DFT (PBEsol) run on cubic perovskite PbVO3 (remark: doubtful) finished: net magnetic moment μ = 0.07 Bohr magnetons per atom
DFT-LDA run on Ca3AsTaO7 (I4mm, No. 107) finished: near-Fermi-level density of states (DOS, window half-width ≈ 0.4 eV) = 0.053 states/eV per atom
DFT (PBE) run on LiAgCl2 (Pmn2_1, No. 31) finished: mean atomic volume = 24.1 Å³/atom
DFT-LDA run on Cd3SeTe2 (P-3m1, No. 164) finished: near-Fermi-level density of states (DOS, window half-width ≈ 0.2 eV) = 0.364 states/eV per atom
DFT (PBE) run on trigonal Te (P3_121, No. 152) finished: G_Hill = 14.74 GPa, Hill Young's modulus E_H = 35.78 GPa, C11 = 28.95 GPa, C12 = 6.89 GPa, C13 = 19.96 GPa; vs observed: shear modulus = 16 GPa (trigonal), Young's modulus = 39 GPa, C11 = 32.7 GPa (trigonal, single crystal), C12 = 9.1 GPa (single crystal), C13 = 25.7 GPa (single crystal)
DFT (PBE) run on Li2TaNbO6 (R3, No. 146), uniaxial strain ε = +3% along [0001] finished: mean atomic volume = 11.0 Å³/atom
MACE-MPA-0 (machine-learned potential) run on Mn4Hg3Pd (Im-3m, No. 229) finished: ΔH_f = 0.18 eV atom⁻¹
DFT (PBE) run on Bi-IV, (001) biaxial strain, ε = +1.6% finished: near-Fermi-level density of states (DOS, window half-width ≈ 0.2 eV) = 0.512 states/eV per atom
PET-OMat-S+D3(BJ) (machine-learned potential) run on InS (C2/m, No. 12), lattice parameters set to InSe values (remark: without LO-TO splitting) finished: ω_max(Γ) = 264 cm-1; vs observed: unstrained InS (Pnnm): highest zone-centre phonon = 317.6 cm⁻¹ (single crystal, 300 K, Raman scattering)
r2SCAN meta-GGA run on Cu5Ni2Pt (Pm, No. 6), under 6 GPa pressure finished: near-Fermi-level density of states (DOS, window half-width ≈ 0.2 eV) = 0.620 states/eV per atom
PET-OMat-S (machine-learned potential) run on Si2GeSn (P-4m2, No. 115), under biaxial strain of +2.4% in the (001) plane, other dimensions fixed finished: E_strained − E_unstrained = 11.98 meV atom⁻¹, average in-plane stress (tensile positive) = 3.054 GPa
r2SCAN meta-GGA run on HfSiC2 (P3m1) finished: C33 = 359.8 GPa, C44 = 21.44 GPa, Voigt-Reuss-Hill Poisson ratio ν_VRH = 0.352
DFT (PBEsol) run on pyrite-type PdSb2, uniaxial strain ε = -1% along [110] finished: computed energy gap = 0.00 eV; vs observed: unstrained PdSb2 (Pa-3): band gap = 0 eV (a metal, no gap)
DFT (PBE) run on Ti3Nb2N5 (R-3m) finished: near-Fermi-level density of states (DOS, window half-width ≈ 0.2 eV) = 0.406 states/eV per atom
DFT (PBE) run on Al2SiO5 (Pnnm, No. 58), (001) biaxial strain, ε = -2.25% (remark: doubtful) finished: E_strained − E_unstrained = 9.987 meV atom⁻¹
r2SCAN meta-GGA run on Li2HgSiTe4 (I-42m, No. 121) finished: computed direct band gap = 1.165 eV
EAM (force field) run on TaW2Mo (Pmmm, No. 47) finished: compression modulus = 262 GPa
r2SCAN meta-GGA run on rock-salt InN (Fm-3m), +2.4% biaxial strain in the (001) plane, other dimensions held (remark: doubtful: the gap is so narrow that the bands may be crossed or inverted) finished: computed energy gap = 0.11 eV; vs observed: unstrained InN (wurtzite, P63mc): band gap = 0.69 eV (0 K)
DFT (PBEsol) run on Nb2S5 (Pmm2, No. 25) finished: near-Fermi-level density of states (DOS, window half-width ≈ 0.4 eV) = 0.380 states/eV per atom
DFT-LDA run on TiTaWMo (Cmm2, No. 35), under biaxial strain of +1.6% in the (010) plane, other dimensions fixed finished: near-Fermi-level density of states (DOS, window half-width ≈ 0.2 eV) = 1.084 states/eV per atom, E_strained − E_unstrained = 11.93 meV atom⁻¹, average in-plane stress (tensile positive) = 7.668 GPa
PBE+D3(BJ) run on GeSiP2Cl2 (Pmm2, No. 25) finished: near-Fermi-level density of states (DOS, window half-width ≈ 0.2 eV) = 0.379 states/eV per atom
MACE-MPA-0 (machine-learned potential) run on NiCu3 (Pmmm, No. 47), (001) biaxial strain, ε = -3.6% finished: mean atomic volume = 11.3 Å³/atom
DFT (PBEsol) run on CoPt3Al6 (P3m1, No. 156), (0001) biaxial strain, ε = +0.8% finished: near-Fermi-level density of states (DOS, window half-width ≈ 0.2 eV) = 0.326 states/eV per atom, E_strained − E_unstrained = 1.798 meV atom⁻¹, average in-plane stress (tensile positive) = 2.281 GPa
revPBE run on MnCo3 (P4/mmm), +1% biaxial strain in the (001) plane finished: net magnetic moment μ = 2.17 Bohr magnetons per atom; vs observed: unstrained Co0.75Mn0.25 (alloy, Fm-3m): saturation moment per atom = 0.5 μB (magnetisation)